First-principles data

Task: estimate the MACE-MPA-0+D3(BJ) (machine-learned potential) result for Ba3Sr3Te2Se4 [C2].
Answer: bulk modulus 39 GPa

Task: estimate the r2SCAN+D3(BJ) result for Lu2S3 [P21/m] (remark: doubtful: it includes the strain energy of another functional's geometry).
Answer: energy of formation -2.3 eV per atom

Q: What does HSE06 give for cubic NbRhCo4 [No. 216]?
A: The density of states within about 0.2 eV of the Fermi level is 0.466 states/eV per atom, the spin polarisation near the Fermi level is -54.98 % and the largest spin moment on one atom is 2.119 μB.

Task: estimate the r2SCAN+D3(BJ) result for SnSTe [R-3m].
Answer: density 5.629 g/cm³, mean distance to the nearest neighbour 2.727 Å, lattice constant a 3.886 Å, lattice constant c 37.68 Å and mean distance from the Sn site to its 3 nearest neighbours 2.643 Å

Task: estimate the PBEsol result for tetragonal BaS3 [No. 113].
Answer: static permittivity 13

Task: estimate the AM05 result for Cs2KIrBr6 [Fm-3m].
Answer: volume 36 Å³ per atom

Q: What does r2SCAN give for trigonal RbZnScBr6 [No. 149] (remark: without LO-TO splitting)?
A: The top optical phonon is 262 cm⁻¹.

Task: estimate the HSE06 result for rhombohedral CsBrF6 [No. 166] (under biaxial strain of +1.5% in the (11-20) plane).
Answer: volume 21 Å³ per atom
As measured, unstrained CsBrF6 (R-3) has a volume of 17.48 Å³/atom (diffraction).

Task: estimate the r2SCAN result for rhombohedral In3Ga2As2Bi3 [No. 160] (remark: without LO-TO splitting).
Answer: top optical phonon 231 cm⁻¹

Q: What does HSE06 give for rhombohedral InGa4P2As3 [No. 160] (under 3 GPa pressure) (remark: without LO-TO splitting)?
A: The top optical phonon is 394 cm⁻¹.

Task: estimate the r2SCAN result for trigonal SrMg2N2 [No. 164].
Answer: lattice constant a 3.610 Å, lattice constant c 6.348 Å, density 3.806 g/cm³, mean distance to the nearest neighbour 2.276 Å and mean distance from Sr to its 6 nearest neighbours 2.745 Å
As measured, it has a = 3.622, c = 6.359 Å.

Task: estimate the r2SCAN+SOC result for HfZrNi4B4 [Cmmm] (+3.6% shear strain between [001] and [010]).
Answer: density of states within about 0.2 eV of the Fermi level 0.509 states/eV per atom

Q: What does LDA give for GaAlS2Se [Cm] (+0.5% biaxial strain in the (100) plane) (remark: without LO-TO splitting)?
A: The top optical phonon is 494 cm⁻¹.

Task: estimate the LDA result for rhombohedral Cs2AuH [No. 166].
Answer: calculated band gap 1.8 eV

Task: estimate the r2SCAN+rVV10 result for trigonal CoCuSn2 [No. 164].
Answer: density of states within about 0.2 eV of the Fermi level 0.583 states/eV per atom, mean Fermi velocity 5.902 10⁵ m/s, Drude plasma energy (mean over directions) 6.040 eV, Drude plasma energy (in the basal plane) 6.759 eV, Drude plasma energy (along c) 4.250 eV and resistivity times mean free path, ρλ (mean over directions) 9.227 10⁻¹⁶ Ω m²

Task: estimate the MACE-MPA-0 (machine-learned potential) result for rhombohedral LiKO [No. 160].
Answer: volume 16 Å³ per atom

Q: What does HSE06 give for AgLi2LaP2 [P-3m1] (-3% uniaxial strain along [0001])?
A: The calculated smallest direct gap is 0.916 eV, the energy relative to the unstrained cell is 6.419 meV/atom and the uniaxial stress, positive in tension is -3.821 GPa.

Task: estimate the vdW-DF result for tetragonal Mg2Zn2SeTe3 [No. 115].
Answer: calculated smallest direct gap 1.530 eV

Q: What does BEEF-vdW give for cubic Li3Tl [No. 225] (under 3 GPa pressure)?
A: The volume is 17 Å³ per atom.
Experiment gives Li3Tl (Fm-3m) at ambient pressure a volume of 18.55 Å³/atom (diffraction).

Task: estimate the r2SCAN result for orthorhombic Sn3Si6C [No. 44].
Answer: lattice constant a 3.908 Å, lattice constant b 3.931 Å, lattice constant c 28.36 Å, density 4.091 g/cm³, mean distance to the nearest neighbour 2.345 Å and shortest distance from Sn to its first shell of neighbours 2.302 Å

Q: What does HSE06 give for orthorhombic ordered Hf0.75Zr0.25N [No. 47]?
A: The energy of formation is -1.8 eV per atom.

Task: estimate the PBEsol result for trigonal PbMn2O6 [No. 162] (remark: not the ground state).
Answer: density of states within about 0.2 eV of the Fermi level 0.420 states/eV per atom, spin polarisation near the Fermi level 59.69 %, shear modulus (Hill average) 71.04 GPa, Young's modulus (Hill average) 175.6 GPa, elastic constant C11 285.8 GPa and elastic constant C12 103.1 GPa

Task: estimate the HSE06 result for trigonal LaRhBiO6 [No. 149].
Answer: net moment 0.1 μB per atom

Task: estimate the PBEsol result for orthorhombic CaSnSSe [No. 25].
Answer: volume 25 Å³ per atom